Calculations on LuBi₁₅Nb₁₆O₆₄ (P1, triclinic) with r2SCAN yield a volume of 13.6 Å³ per atom.

With HSE06+D3, we obtain for NaSi2N3 (Cmc21) a formation energy per atom of -1.25 eV atom⁻¹.

With r2SCAN, we obtain for the La₃Cu₃In(010) surface (Cmcm, orthorhombic) an adsorption energy of the undissociated CH₄ molecule with the r²SCAN meta-GGA of -0.20 eV.

With the study of doping limits (r2SCAN, against HSE06's band edges), we obtain for Bi₂GeO₅ (Cmc2₁, orthorhombic) an n-type Fermi-level pinning position below the conduction band edge of 0.66 eV.

Calculations on RbBiSiS4 (P21/c) with r2SCAN yield a rigidity modulus of 13 GPa and a modulus of elasticity of 31 GPa.

Calculations on Y₃Pd₅ (P6̄2m, hexagonal) with r2SCAN+rVV10 yield a mass per unit volume of 8.34 g/cm^3, an energy relative to the most stable decomposition products of 31 meV atom⁻¹, an E_coh of 5.30 eV atom⁻¹ and a DOS at the Fermi level of 0.48 per eV per atom.

Calculations on SnSbSe₂Cl (Pnma, orthorhombic) with r2SCAN+rVV10 yield a bulk modulus K of 18 GPa.

Calculations on the (211) surface of Ta3Ge2 (P4/mbm) with r2SCAN yield a surface formation energy of 1.65 J/m².

With r2SCAN, Reuss's bound at 300 K, we obtain for NaCaYCdF₈ (I4̄m2, tetragonal) a r2SCAN Reuss-averaged bulk modulus at 300 K of 79.5 GPa.

Calculations on chalcopyrite cadmium tin diarsenide (I4̄2d, tetragonal) with r2SCAN yield a net spin moment of 0.00 μ_B/atom.

Calculations on LaNiB3O7 (Cmme) with r2SCAN+U+rVV10 yield a calculated Eg^dir of 3.88 eV.

With r2SCAN, we obtain for Nb₄O₅ (Cmmm, orthorhombic) a net spin moment of 0.00 μ_B/atom.

As measured, Sn2Sb2Se5 (phase not stated) has a formation enthalpy of -338.6 kJ/mol (298 K, EMF). Calculations on Sn2Sb2Se5 (P-3m1) with r2SCAN+rVV10 yield a formation energy per atom of -0.34 eV atom⁻¹.

In experiments on MgAl2O4 (Fd-3m), the volume is 9.87 Å³/atom (diffraction). Calculations on calcium ferrite-type magnesium aluminium oxide with r2SCAN yield a volume of 8.5 Å³ per atom.

Calculations on Ba₅Bi₃O (I4/mcm, tetragonal) with HSE06 (remark: without spin-orbit coupling) yield an electron complexity factor (HSE06) of 3.1, a minimum eigenvalue of the electron effective mass tensor at the HSE06 level of 1.01 m_0, a me* (HSE06, heaviest direction) of 10.63 m_0, a HSE06 minimum direct CB1–CB2 splitting near the CBM of 0.01 eV, an assured HSE06 conduction-band complexity factor of 2.3 and an assured electron density-of-states effective mass (HSE06) of 2.32 m_0.

Calculations on CaBi₂Te₄ (R3̄m, rhombohedral) with r2SCAN+rVV10 yield a calculated Eg^dir of 1.04 eV.

With r2SCAN, we obtain for a neutral Mg vacancy (VMg) in Mg₄Ag₃Sn (R3̄m, rhombohedral) (Mg-rich regime) a formation energy E_f of 0.61 eV.

With r2SCAN, we obtain for Co₃Ir₂ (C2/m, monoclinic) a rigidity modulus of 103 GPa and a modulus of elasticity of 267 GPa.

With r2SCAN+rVV10, we obtain for Hf₂CN (R3̄m, rhombohedral) a calculated band gap of 0.00 eV.

With r2SCAN+rVV10, we obtain for K₂ZrI₆ (R3̄, rhombohedral) a volume of 41.0 Å³ per atom.

With HSE06, we obtain for Ca2PN3 (Cmc21) a calculated Eg^dir of 3.87 eV.

With r2SCAN, we obtain for the Ba₂Sb₂O₅(100) surface (P2₁/m, monoclinic) a surface formation energy of 0.14 J/m².

With r2SCAN, we obtain for the (112) surface of Ag2CuAsO4 (P1) a surface formation energy of 0.46 J/m².

With HSE06, we obtain for BaCu6Ge2S8 (Pbcm) a formation energy per atom of -0.67 eV atom⁻¹.